Computed values

scheelite-type IKO4 by LDA (remark: of the electrons alone, at long wavelengths) -> real part of the refractive index 1.76, birefringence Δn 0.0532 [expt.: refractive index = 1.63 (tetragonal, at 589 nm, anisotropic crystal)]
chalcopyrite CuFeS2 by MS2 -> longitudinal sound speed cl 5.18 km s⁻¹, shear-wave speed 2.38 km s⁻¹, Debye temperature θD 304 K [expt.: longitudinal speed of sound = 4.72 km/s (tetragonal chalcopyrite, ceramic, 300 K, ultrasonic 5 MHz transducer), transverse speed of sound = 2.536 km/s (tetragonal chalcopyrite, ceramic, 300 K, ultrasonic 5 MHz transducer), Debye temperature = 319 K (tetragonal chalcopyrite, ceramic, 300 K, from elastic constants, derived from ultrasonic sound velocities)]
Ru2VSi (Fm-3m) by r2SCAN -> a-axis lattice constant 5.903 Å
copper metaborate B2CuO4 by HSEsol -> formation energy from the elements -2.14 eV/atom
Te3Tl2 (Cc) by revPBE+D3 (remark: D3 may have made this false) -> V/N 36.0 Å3/atom [expt.: volume = 32.91 Å³/atom (diffraction)]
AlCaN3Si (Cc) by revTPSS -> formation energy from the elements -1.37 eV/atom
cubic AlAs by r2SCAN -> isotropic shear modulus 45.0 GPa, polycrystalline Young's modulus E 113 GPa, isotropic Poisson's ratio 0.252, second-order elastic constant C11 117 GPa, second-order elastic constant C12 55.4 GPa, second-order elastic constant C13 55.4 GPa [expt.: shear modulus = 44 GPa, Young's modulus = 116 GPa, Poisson's ratio = 0.27, C11 = 119.9 GPa (zincblende), C12 = 57.2 GPa (zinc blende, 300 K)]
CdSb-type SbZn by MS2 -> a-axis lattice constant 6.140 Å, unit-cell parameter b 7.663 Å, c 8.054 Å [expt.: a = 6.162 Å (orthorhombic SbZn, single crystal, 9 K, single-crystal XRD, on the paper's own axes)]
zircon-type LuVO4 (I41/amd), on the r2SCAN structure by HISS -> calculated band-gap energy 5.18 eV [expt.: band gap = 3.8 eV (single crystal)]
o-C3Fe7 (Pnma) by r2SCANh (remark: perhaps far from converged in the k-mesh) -> isotropic shear modulus 69.5 GPa, polycrystalline Young's modulus E 189 GPa, isotropic Poisson's ratio 0.359, second-order elastic constant C11 301 GPa, second-order elastic constant C12 187 GPa, second-order elastic constant C13 180 GPa
BaV2O6·H2O (P212121) by r2SCAN0 -> second-order elastic constant C33 34.4 GPa, second-order elastic constant C44 15.7 GPa, second-order elastic constant C66 28.9 GPa
Au2Ge2La (I4/mmm) by rVV10 -> longitudinal sound speed cl 3.27 km s⁻¹, shear-wave speed 1.52 km s⁻¹, Debye temperature θD 180 K
B3Cr5 (I4/mcm) by vdW-DF2 -> a-axis lattice constant 5.510 Å, c 10.099 Å [expt.: a = 5.46 Å (B3Cr5 type)]
orthorhombic O3PbSr (Pnma), on the r2SCAN structure by G₀W₀@r2SCAN -> calculated band-gap energy 1.62 eV [expt.: band gap = 1.76 eV (optical)]
NaI (Fm-3m) by HSEsol -> ωTO(Γ) 117 1/cm [expt.: zone-centre TO phonon = 116 cm⁻¹ (NaCl type, infrared absorption)]
zinc-blende InP (F-43m), on the r2SCAN+rVV10 structure by diffusion Monte Carlo -> energy required to separate the solid into free neutral atoms 3.27 eV/atom [expt.: cohesive energy = 3.3 eV per atom (zincblende)]